DFT-r2SCAN run on CoAg [R-3m, No. 166] finished: density of states N(E) averaged over approximately EF ± 0.2 eV = 0.504 states/eV per atom, Fermi-surface average of vF = 5.608 10⁵ m/s, spin polarization near the Fermi level = -50.05 %, largest atomic spin magnetic moment = 1.992 μ_B
Tersoff (force field) run on CSi9 [I-4, No. 82], +1.5% [100]/[001] shear strain finished: strain energy = 0.975 meV atom⁻¹, τ = 1.203 GPa
SevenNet-0 (machine-learned potential) run on Mg2SnSe3 [P-3m1, No. 164] finished: bulk modulus B = 56 GPa
MACE-MPA-0 (machine-learned potential) run on Ba3SnNb2O9 [P4/mmm, No. 123] (remark: without LO-TO splitting) finished: highest-frequency Γ mode without LO–TO splitting = 523 1/cm
DFT-PBE run on alpha-cristobalite SiO2 [P41212] finished: computed Eg = 5.5 eV [experiment: SiO2 (amorphous, fused silica): band gap 9.0 eV (298 K)]
DFT (LDA) run on iron(II) fluoride [P42/mnm, No. 136] (remark: not the ground state) finished: density of states N(E) averaged over approximately EF ± 0.2 eV = 0.616 states/eV per atom, spin polarization near the Fermi level = -100 %, largest atomic spin magnetic moment = 3.396 μ_B [experiment: ordered moment 4 μB (for Fe, 23 K)]
DFT (LDA) run on Co2MoVP4 [P-6m2], +3% uniaxial strain along [0001], other dimensions held finished: average nearest-neighbor distance ⟨dNN⟩ = 2.288 Å, minimum first-shell coordination distance d_min of Mo = 2.467 Å, maximum distance from Mo to its first-shell neighbors = 2.816 Å
RPBE run on NbSnTe4, two-dimensional crystal finished: workfunction = 5.0 eV
DFT-PBEsol run on In5Sb4Bi [R3m, No. 160], uniaxial strain ε = +1.5% along [0001] finished: average volume per atom = 36 Å^3/atom
RPBE run on MgCdZn2O4 [P3m1], P3m1 order with 10% unlike pairs (remark: doubtful: it includes the strain energy of another functional's geometry) finished: formation energy = -1.5 eV atom⁻¹
DFT-PBEsol run on Y4BiAsO4 [C2/m, No. 12], uniaxial strain ε = -1.5% along [010] finished: density of states N(E) averaged over approximately EF ± 0.2 eV = 0.128 states/eV per atom, strain energy = 1.541 meV atom⁻¹, σ (uniaxial, tension positive) = -1.482 GPa
MACE-MPA-0 (machine-learned potential) run on In7P5As2 [R3m, No. 160], uniaxial strain ε = -1.2% along [0001] finished: strain energy = 1.153 meV atom⁻¹, σ (uniaxial, tension positive) = -1.118 GPa
DFT-PBE run on MnGeS2 [Pmmm, No. 47] finished: magnetic moment per atom = 0.0 μ_B/atom
GW (G₀W₀@PBE) run on sodium bismuth titanate [Cmm2, No. 35], external pressure of 4 GPa finished: computed Eg = 3.9 eV [experiment: Bi0.5Na0.5TiO3 (rhombohedral perovskite, R3c) at ambient pressure: band gap 3.07 eV (powder, UV-vis absorption)]
DFT-PBE run on In3AlP3As [R3m, No. 160] finished: formation energy = -0.3 eV atom⁻¹
DFT-PBE run on SnGeSb2Te5 [Cm, No. 8], uniaxial strain ε = +1% along [001] finished: computed Eg = 0.0 eV